Calculated properties

compound; space group; system; experiment; theory; remark; result
MgSnSi2O6; R3, #146; -; -; HSE06+D3; -; "cell length a 4.721 Å; lattice constant c 20.39 Å; theoretical density 3.736 g/cm³; mean distance to the closest neighbouring atom 1.817 Å; mean layer spacing 6.798 Å"
MgCd3Cu6Ga2; P3m1, #156; -; -; SevenNet-l3i5 (machine-learned potential); -; "G_VRH 23.60 GPa; Young's modulus (Voigt–Reuss–Hill average) 65.75 GPa; highest Γ-point phonon frequency of the simulation cell 265.7 cm-1; mixing energy relative to Mg2Cu3Ga and Cd2Cu3Ga in the P63/mmc structure -5.527 meV/atom; VRH Poisson's ratio 0.393; longitudinal wave velocity of the polycrystalline aggregate 4.090 km s⁻¹"
Sc3Sn (111); Pm-3m, #221; 10.3 Å thin film; -; r2SCAN; -; work function φ 3.7 eV
MoRuGe4; P21/m, #11; -; -; OFR2; -; computed E_gap 0.0 eV
B20 PtAl; P213; Mo substituting for Al, 1 in 16; -; r2SCAN; -; energy of substitution 3.3 eV
Pt6S7O; R32; -; -; PBEsol; -; density of states within about 0.4 eV of the Fermi energy 0.935 states/eV per atom
WIrRh (010); P21/m, #11; 4.3 Å thin film; -; MACE-MPA-0 (machine-learned potential); doubtful; surface energy σ 2.4 J/m^2
Zr2CoGe (001); P21/m, #11; 6.9 Å thin film; -; vdW-DF-cx; -; computed E_gap 0.0 eV
Ti4AlSnC2 (11-20); P-6m2, #187; 6.2 Å thin film; -; r2SCAN; -; work function φ 3.5 eV
Sc9HfAl2; P4/mmm, #123; -; -; vdW-DF-C09; -; density of states within about 0.4 eV of the Fermi energy 1.325 states/eV per atom
Bi4Si3O12; I-43d, #220; Sc(Bi) defect, 1 out of 8; -; HSE06; -; energy of substitution -5.6 eV
KNbO3; P4mm; Cr substituting for Nb, 25% Cr; -; PBEsol+DMFT; -; "largest paramagnetic-state d-shell local moment at long times 1.023 μ_B; maximum instantaneous local moment of a d shell 1.820 μ_B"
Ni4AuIn; F-43m; neutral Ni-on-In antisite, 24-atom cell; -; optB88-vdW; "not the ground state; doubtful"; density of states within about 0.4 eV of the Fermi energy 1.238 states/eV per atom
LuCuO2; P63/mmc, #194; Ti(Lu) defect, 1 out of 8; -; MACE-MPA-0 (machine-learned potential); -; energy of substitution 1.7 eV
ordered MoS0.5Te1.5; Pmn21, #31; free-standing 2D crystal, 1 ML; -; GW (G₀W₀@HSE06); -; computed E_gap 2.0 eV
In3Al3P4As2; P3m1; -; -; HSE06; -; "computed widest gap in the density of states around E_F 1.726 eV; computed occupied-unoccupied gap 1.726 eV"
half-Heusler ErNiSb (110); F-43m, #216; 4.4 Å thin film; -; PBEsol; -; "density of states within about 0.2 eV of the Fermi energy 2.882 states/eV per atom; spin polarization near the Fermi level -80.86 %; largest atomic spin magnetic moment 2.471 μ_B"
Sr2Ag2NiO2Se2; I4/mmm; (100) surface, 5.9 Å film; -; HISS; -; largest atomic spin magnetic moment 1.742 μ_B
AuZn; P213, #198; -; AuZn (Pm-3m): volume 15.48 Å³/atom (diffraction); r2SCAN+SOC; -; mean atomic volume 16 Å^3/atom
Ta4Mo (100); I4/m, #87; 7.3 Å thin film; -; r2SCAN+D3(BJ); -; density of states within about 0.2 eV of the Fermi energy 0.914 states/eV per atom
Y4Zn3Al; Pmmm, #47; Ca(Y) defect (next to 2 Al and 6 Zn), 1 out of 16; -; r2SCAN; -; density of states within about 0.4 eV of the Fermi energy 0.672 states/eV per atom
CaScSe2; P4/mmm; Hf substituting for Ca, 1 in 8; -; PBEsol; -; density of states within about 0.4 eV of the Fermi energy 0.413 states/eV per atom
WTi2C2Si; P3m1, #156; Mn(Ti) defect (site 3 of 4), 1 out of 16; -; r2SCAN+rVV10; doubtful: the cells may differ in a second way, such as a distortion that only some of them made, so their differences needn't come from the stated change; density of states within about 0.4 eV of the Fermi energy 0.384 states/eV per atom
ordered Si0.5Ge0.5O2; C2, #5; -; -; r2SCAN; -; "theoretical density 3.317 g/cm³; mean distance to the closest neighbouring atom 1.645 Å; cell length a 10.40 Å; lattice constant b 11.04 Å; lattice constant c 4.868 Å; cell angle beta (conventional cell) 117.8 °"